Compound	Symmetry	Case	Method	Remark	Result	experimental value
Sr2Zn4GaSnGe2	Amm2, no. 38	-	PET-OMAD-S (machine-learned potential)	without LO-TO splitting	highest phonon wavenumber at q = 0 (without LO–TO splitting) 234 cm-1	-
Sn3GeSe4	Cm, no. 8	under 1.5 GPa pressure	DFT (PBEsol)	-	unit cell dimension a 15.34 Å; cell parameter along the b axis 3.780 Å; c lattice constant 10.90 Å; density ρ 5.462 g/cc; average nearest-neighbor distance ⟨dNN⟩ 2.648 Å; min. Se–1NN distance 2.545 Å	-
InHfIr2	I4/mmm, no. 139	-	DFT-LDA	-	density of electronic states g(E) within roughly 0.4 eV on either side of the Fermi level 0.246 states/eV per atom	-
Ba2In2O5 (barium indium oxide)	Ima2, no. 46	-1.2% strain applied along the [100] axis	B3LYP	-	calculated energy gap 2.59 eV	Ba2In2O5 (Ima2): optical gap = 2.94 eV (at an unstated temperature, by diffuse reflectance spectroscopy, on a polycrystal)
ZnCrF6	R-3, no. 148	-	hybrid DFT (HSE06)	-	calculated energy gap 3.16 eV	-
ScZrMo4	F-43m, no. 216	-	vdW-DF	-	density of electronic states g(E) within roughly 0.2 eV on either side of the Fermi level 0.762 states/eV per atom	-
TiNi6In	P4/mmm	-	DFT (PBEsol)	-	enthalpy of formation -0.31 eV per atom	-
Sn3Ge2C	I-4m2, no. 119	-	hybrid DFT (HSE06)	-	calculated energy gap 0.00 eV	-
KLiS	P-6m2, no. 187	-	optPBE-vdW	-	calculated energy gap 2.56 eV	-
LaTiPt2Ge2	P-3m1	-	SevenNet-l3i5 (machine-learned potential)	-	elastic stiffness c44 19.94 GPa; VRH Poisson's ratio 0.400; longitudinal acoustic velocity (polycrystalline average) 3.816 km/s; aggregate shear-wave velocity VS 1.559 km/s; Debye temperature (elastic) 195.2 K	-
Sn2Si3Ge3	Pm	+1% uniaxial strain along [001]	DFT (r2SCAN)	-	strain energy 0.991 meV per atom; applied uniaxial stress (σ > 0 for tension) 1.300 GPa	-
RbTlHgS2	P2/c, no. 13	-	DFT (r2SCAN)	-	average bond length from Rb to its 8 closest atoms 3.633 Å	-
Al5N2As3	R3m, no. 160	-	PET-MAD-S 1.6 (machine-learned potential)	-	Hill-averaged shear modulus GH 46.00 GPa; E_Hill 118.5 GPa; elastic stiffness c11 140.4 GPa; elastic stiffness c12 57.71 GPa; elastic stiffness c13 58.35 GPa; elastic stiffness c33 229.2 GPa	-
Li2SrTiO4	I-42m	on the lattice of Li2BaTiO4	LDA+U	-	calculated energy gap 4.63 eV	-
PbCd2S3	Imm2, no. 44	-	TPSS	doubtful: it includes the strain energy of another functional's geometry	enthalpy of formation -0.50 eV per atom	-
SrCaSnO4	Pmc21, no. 26	-	PBEsol+D3	-	V/N 13.8 Å³/atom	-
InSbS4	P2/m, no. 10	uniaxial ε_[010] = -1.5%, ε⊥ = 0	r²SCAN0	-	calculated energy gap 1.96 eV	-
Nb2MoAl9	Fmmm, no. 69	-	BLYP	-	density of electronic states g(E) within roughly 0.4 eV on either side of the Fermi level 0.338 states/eV per atom	-
TaRu2Al3	P4mm	-	MACE-MPA-0 (machine-learned potential)	-	V/N 14.6 Å³/atom	-
Sc2HfN3	P-3m1, no. 164	-	r²SCAN+SOC	-	calculated energy gap 0.00 eV	-
AgGaSSe	I212121, no. 24	-	DFT (r2SCAN)	without LO-TO splitting	highest phonon wavenumber at q = 0 (without LO–TO splitting) 343 cm-1	-
CaYPd4Mg2	P-6m2, no. 187	-	DFT (PBEsol)	-	lowest optical phonon frequency at Γ (imaginary shown as negative) 65.17 cm-1; phonon resistivity ρph perpendicular to c at room temperature 10.22 μΩ-cm; c-axis electron-phonon resistivity at room temperature 15.63 μΩ-cm; electron-phonon mass enhancement parameter λ 0.196; electronic MFP λe (T = 300 K) 13.08 nm	-
full-Heusler CrCo2Al	-	+1% isotropic strain within the (001) plane	PET-OMat-S (machine-learned potential)	-	V/N 11.7 Å³/atom	-
MoGaOI4	C2, no. 5	-	rVV10	-	enthalpy of formation -0.96 eV per atom	-
AgSeO3	P21/m	+4.5% biaxial strain in the (001) plane	r²SCAN+D4	-	V/N 13.0 Å³/atom	-
Zr2V2W3	R-3m, no. 166	-	DFT (PBEsol)	-	bulk modulus B0 202 GPa	-
Fe2Pt3Ni	C2/m, no. 12	-	r²SCAN+rVV10	-	magnetization M 1.46 Bohr magnetons per atom	-
Ta2NbWRu2	Cmmm, no. 65	-	r²SCAN+SOC	-	V/N 16.1 Å³/atom	-
KLaS2 (potassium lanthanum sulfide)	R-3m, no. 166	-1.5% strain applied along the [1-100] axis	revTPSS	-	calculated Eg^dir 2.913 eV	-
Ba2NiCd	R3m, no. 160	-	DFT (PBEsol)	-	V/N 36.8 Å³/atom	-
Sc4Zn3AgSn4	Imm2, no. 44	-	PET-OMAD-S (machine-learned potential)	without LO-TO splitting	highest phonon wavenumber at q = 0 (without LO–TO splitting) 240 cm-1	-
BaSnPbO3	Cc, no. 9	-	AM05	-	enthalpy of formation -1.73 eV per atom	-